DFT results

r²SCAN gives a Sn-on-As substitution in scheelite-type LaAsO<sub>4</sub> (1 out of 4) a unit-cell parameter a of 5.276 Å, a lattice parameter c of 11.87 Å, a mean dopant-site bond length (CN = 4) of 1.955 Å and a volumetric strain based on volume per atom of 3.217 %.
r2SCAN+rVV10 gives a neutral Te monovacancy (next to 1 Cr and 3 Cu) in monoclinic BaCuCrTe<sub>3</sub> [P2<sub>1</sub>/m, #11] (24-atom cell, μ<sub>i</sub> = μ<sub>i</sub>(pure element)) (remark: doubtful: it includes the strain energy of another functional's geometry) an energy of formation of 2.90 eV.
r2SCAN+D3(BJ) gives a neutral Te interstitial in Cu2Te [C2/m] (24-atom cell) a maximum displacement of a host atom from its unrelaxed position of 2.286 Å.
rVV10 predicts that Hf3TiTe8 [R-3m] has a lowest optical-branch frequency at the BZ center (negative for an imaginary mode) of 19.81 cm^-1.
r2SCANh predicts that orthorhombic SiO<sub>2</sub> [P2<sub>1</sub>2<sub>1</sub>2<sub>1</sub>, #19] has a calculated widest gap in the density of states around E<sub>F</sub> of 7.266 eV and a calculated occupied-unoccupied gap of 7.266 eV. Measurements on SiO2 (amorphous, fused silica) find a band gap of 9.0 eV (298 K).
vdW-DF-C09 predicts that a Br-on-Te substitution in kesterite-type Cu<sub>2</sub>ZnGeTe<sub>4</sub> (1 out of 16) (remark: doubtful: it includes the strain energy of another functional's geometry) has a substitution energy of -0.59 eV.
MS0 gives an orthorhombic BeZn<sub>2</sub>Te<sub>3</sub>(100) slab [Imm2, #44] (4.2 Å thick film) a calculated band gap of 2.72 eV.
GGA-PBEsol gives Ta2AlC [R3m] a bulk elastic modulus of 206 GPa. When Ta2AlC (P63/mmc) is measured, the bulk modulus is 251 GPa (by compression in a diamond-anvil cell).
optB88-vdW predicts that monoclinic Ca<sub>3</sub>PdCu [P2<sub>1</sub>/m, #11] has a calculated band gap of 0.00 eV.
PET-OMAD-S (machine-learned potential) gives a Si-on-Ga substitution in hexagonal BaPd<sub>3</sub>Ga<sub>2</sub> [P6/mmm, #191] (1 out of 12) a substitution energy of -0.12 eV.
r²SCAN gives monoclinic TiCo<sub>2</sub>NiSi<sub>2</sub> [P2<sub>1</sub>/m, #11] a minimum atomic pair distance r<sub>min</sub> of 2.208 Å.
optB88-vdW predicts that a neutral interstitial O atom in cubic PdSn<sub>2</sub> [Fm-3m, #225] (24-atom supercell) has a density of states within about 0.4 eV of the Fermi energy of 0.389 states/eV per atom.
GGA-PBEsol gives monoclinic AgCdAlTe<sub>3</sub> [Cm, #8] a Voigt–Reuss–Hill shear modulus of 15.64 GPa, an E<sub>Hill</sub> of 42.17 GPa, a ν<sub>VRH</sub> of 0.348, a polycrystalline P-wave velocity of 3.471 km/s and an aggregate shear-wave velocity V<sub>S</sub> of 1.676 km/s.
SevenNet-0 (machine-learned potential) predicts that tetragonal Cs<sub>2</sub>AgPbBr<sub>5</sub>Cl [I4mm, #107] has a highest Γ-point phonon frequency of the simulation cell of 161.1 cm^-1.
HSE06 gives a neutral Cs vacancy (17-fold site) in CsSiTe3 [Cc] (40-atom cell, from the pure elements) (remark: doubtful: it includes the strain energy of another functional's geometry) an energy of formation of 3.30 eV.
HSE06 gives a vanadium-on-W substitution (next to 5 S and 1 Te) in a sheet of W<sub>2</sub>S<sub>3</sub>Te (1 out of 12) a unit-cell parameter a of 3.255 Å, a unit-cell parameter b of 5.602 Å, a vertical distance between the top and bottom atoms of 3.481 Å, a mean dopant-site bond length (CN = 6) of 2.427 Å and a per-atom area change ΔA/A<sub>0</sub> of 0.583 %.